{"compound": "Y₂GeSiO₇", "space_group": "Cm", "method": "HSE06@PBE", "computed E_gap [eV]": 6.31}
{"compound": "α-NaS", "system": "at 1 GPa", "method": "HSE06@PBE", "computed E_gap [eV]": 1.86}
{"compound": "Pd₂AuAg", "space_group": "Pmm2", "method": "PBE", "computed E_gap [eV]": 0.00}
{"compound": "Zr₂TiN₃", "space_group": "P2₁/m", "system": "-2% isotropic strain within the (010) plane", "method": "r²SCAN", "computed E_gap [eV]": 0.00}
{"compound": "HfSiC₂", "space_group": "P3m1", "method": "GLLB-SC", "computed E_gap [eV]": 1.50}
{"compound": "RuCo₂PtAl₄", "space_group": "Cmmm", "system": "(001) in-plane biaxial strain of -1.5%, no out-of-plane cell relaxation", "method": "LDA", "computed E_gap [eV]": 0.00}
{"compound": "Ti5MoIr6", "space_group": "Pm", "system": "+1.5% biaxial strain in the (010) plane, other dimensions held", "method": "PBEsol", "computed E_gap [eV]": 0.00}
{"compound": "In2GaAl2P5", "space_group": "R3m", "method": "HSE06", "computed E_gap [eV]": 2.00}
{"compound": "Fe₂Pt₃Co₃", "space_group": "P4mm", "system": "+0.8% isotropic strain within the (001) plane", "method": "PBEsol", "computed E_gap [eV]": 0.00}
{"compound": "LiAgCl₂", "space_group": "R3m", "method": "r²SCAN+D3(BJ)", "computed E_gap [eV]": 2.78}
{"compound": "NaLaMoO₅", "space_group": "P4/nmm", "method": "HSE06@PBE", "computed E_gap [eV]": 4.81}
{"compound": "TaNb₂C₃", "space_group": "R32", "system": "uniaxial ε_[0001] = +3%, ε⊥ = 0", "method": "SCAN", "computed E_gap [eV]": 0.00}
{"compound": "zinc-blende GeC", "space_group": "F4̄3m", "method": "GW (G0W0 from PBEsol)", "computed E_gap [eV]": 2.31}
{"compound": "infinite-layer CaCuO₂", "measured": "band gap 1.5 eV", "method": "PBEsol+D3(BJ)", "computed E_gap [eV]": 0.00}
{"compound": "TaNb₃VN₅", "space_group": "R3m", "system": "at 8 GPa", "method": "PBEsol", "computed E_gap [eV]": 0.00}
{"compound": "YScAl₂O₆", "space_group": "P2₁/c", "method": "r²SCAN", "computed E_gap [eV]": 3.97}
{"compound": "K₂NaScF₆", "space_group": "P4/mmm", "method": "WC", "computed E_gap [eV]": 4.93}
{"compound": "TiTa", "space_group": "Cmmm", "system": "-0.5% isotropic strain within the (010) plane", "method": "r²SCAN", "computed E_gap [eV]": 0.00}
{"compound": "Ru₄Ge₃C", "space_group": "R3", "method": "HSE06@PBE", "remark": "doubtful: the step to a band edge, which was taken from another method's bands, may not hold here", "computed E_gap [eV]": 0.43}
{"compound": "InGa2Al2As5", "space_group": "Cm", "system": "+2% biaxial strain in the (001) plane", "method": "HSE06@PBE", "computed E_gap [eV]": 1.23}
{"compound": "rhombohedral Bi₂Se₃", "space_group": "R3̄m", "system": "(0001) in-plane biaxial strain of +3%, no out-of-plane cell relaxation", "measured": "unstrained Bi2Se3 (rhombohedral alpha, R-3m): band gap 0.35 eV", "method": "PBE0", "computed E_gap [eV]": 1.09}
{"compound": "Si11C", "space_group": "Pm", "system": "+1% biaxial strain in the (001) plane", "method": "PBE", "computed E_gap [eV]": 0.00}
{"compound": "TiSiC₂", "space_group": "P3m1", "system": "(0001) in-plane biaxial strain of +2.4%, no out-of-plane cell relaxation", "method": "RPBE", "computed E_gap [eV]": 1.17}
{"compound": "β-brass (CuZn)", "system": "-2.4% isotropic strain within the (110) plane", "measured": "unstrained CuZn (Pm-3m): band gap 0 eV (metallic, no gap)", "method": "WC", "computed E_gap [eV]": 0.00}